DFT results

compound, space group, system, theory, calculated Eg [eV], observed
strontium nitride iodide, R3̄m, -, GGA-PBE, 1.8, -
Tl₂AuSbSe₄, I4̄2m, -, HSE06 hybrid DFT, 0.9, -
Cs₃AuPbGe₃, Pmm2, -, HSE06 hybrid DFT, 1.0, -
cadmium carbodiimide, R3̄m, -, HSE06 hybrid DFT, 3.6, -
SrSnS2, Cc, -, HSE06 hybrid DFT, 1.2, -
K2Ti5O8N2, Cm, -, HSE06 hybrid DFT, 3.3, -
TaNSe, P2₁3, -, HSE06 hybrid DFT, 2.0, -
CI₆Cl₃, Cm, -, HSE06 hybrid DFT, 1.9, -
Li2C6Te, P-3m1, -, HSE06 hybrid DFT, 0.0, -
barium indium niobate, Fm3̄m, -, DD-r2SCANH with spin-orbit coupling, 5.9, -
RbBa₃O₃, I4/mmm, -, r2SCAN meta-GGA, 0.0, -
TlCuFeSe₂, I4̄m2, -, r2SCAN meta-GGA, 0.2, -
TlI-type thallium monobromide, -, -, HSE06 hybrid DFT, 2.6, TlBr (Pm-3m): band gap = 2.68 eV
FrFeF₄, P6̄2m, -, r2SCAN+U, 3.5, -
NaBa₂AsTe, P4/nmm, -, HSE06 hybrid DFT, 0.4, -
Cd13Sb10, P-1, -, r2SCAN+rVV10, 0.3, -
LaRe₂Ni₉, R3̄m, no spin, r2SCAN meta-GGA, 0.0, -
Ra₂CmNbO₆, Fm3̄m, -, HSE06 hybrid DFT, 3.5, -
Ta₂NiSi₂, P4/mbm, -, r2SCAN meta-GGA, 0.0, -
NaScIn2F6, Fm-3m, -, HSE06 hybrid DFT, 4.3, -
mercuric tungstate, I4₁/a, -, r2SCANh, 3.3, -
cadmium silicon diphosphide chalcopyrite, -, -, r2SCAN meta-GGA, 1.6, "band gap = 2.2 eV (chalcopyrite, 298 K)"
orthorhombic LaYO3, Pnma, -, r2SCAN meta-GGA, 5.0, -
BeTiN₂, I4̄2d, -, r2SCANh, 3.0, -